According to DFT (r2SCAN), monoclinic AlGaO3 in C2/m, No. 12 has an incompressibility of 195 GPa.

At the hybrid DFT (HSE06) level, RhPt2Mg3 in P4/mmm, No. 123 shows an incompressibility of 130 GPa.

At the PET-OMat-S (machine-learned potential) level, Pd5Sn in R32, No. 155 shows an incompressibility of 148 GPa.

At the PET-OMat-S (machine-learned potential) level, Nb2Mo4CuPt in Pmmm, No. 47 shows an incompressibility of 207 GPa.

According to DFT (PBEsol), Cd3Mg2S3Se2 in R3m, No. 160 has an incompressibility of 56 GPa.

At the DFT (PBEsol) level, K3TeO3F3 in R3, No. 146 shows an incompressibility of 34 GPa.

At the DFT (PBEsol) level, HfGeO4 in I41/amd, No. 141 shows an incompressibility of 213 GPa. As measured, HfGeO4 (I41/a) has a bulk modulus of 242 GPa (high-pressure angle-dispersive powder X-ray diffraction).

According to PET-OMat-S (machine-learned potential), Ba2CdBi2 in Cmc21, No. 36 has an incompressibility of 25 GPa.

According to hybrid DFT (HSE06), HfAu2In in P4/mmm, No. 123 has an incompressibility of 103 GPa.

According to DFT-LDA, SbSAt in P21/m, No. 11 has an incompressibility of 20 GPa.

At the MACE-MPA-0 (machine-learned potential) level, LaRu in P63/mmc, No. 194 shows an incompressibility of 79 GPa.

At the hybrid DFT (HSE06) level, PtPdNi2Si2 in P4mm shows an incompressibility of 220 GPa.

At the MACE-MPA-0+D3(BJ) (machine-learned potential) level, Rb2CdZn2O4 in C2/m, No. 12 shows an incompressibility of 52 GPa.

According to DFT (PBEsol), AgCuZnSiS4 in I-4, No. 82 has an incompressibility of 83 GPa.

At the PET-OMAD-S (machine-learned potential) level, Mo6AlGe in Pm-3, No. 200 shows an incompressibility of 231 GPa.

According to MACE-MPA-0 (machine-learned potential), CsRbH2Se2 in Pm, No. 6 (remark: doubtful: it relaxed to a cell whose proportions differ from the given one's by over 8%) has an incompressibility of 12 GPa.

At the PET-MAD-S 1.6 (machine-learned potential) level, AgTi5 in P-6m2, No. 187 shows an incompressibility of 97 GPa.

According to PET-OMat-S (machine-learned potential), Al3PAs2 in I-4m2, No. 119 has an incompressibility of 72 GPa.

At the DFT (PBEsol) level, Mo4N3 in Cmmm, No. 65 shows an incompressibility of 355 GPa.

At the PET-MAD-S 1.6 (machine-learned potential) level, In5GaAs2Sb4 in Cm, No. 8 shows an incompressibility of 47 GPa.

At the DFT (PBEsol) level, Pt2CdGa in P4/mmm shows an incompressibility of 179 GPa.

At the PET-OMAD-S (machine-learned potential) level, BeAg2IBr3 in Cm, No. 8 shows an incompressibility of 17 GPa.

At the hybrid DFT (HSE06) level, MnCoRuSn in Pmmm, No. 47 (remark: doubtful) shows an incompressibility of 138 GPa.

At the PET-MAD-S 1.6 (machine-learned potential) level, Ta2MoZn in P4/mmm, No. 123 shows an incompressibility of 180 GPa.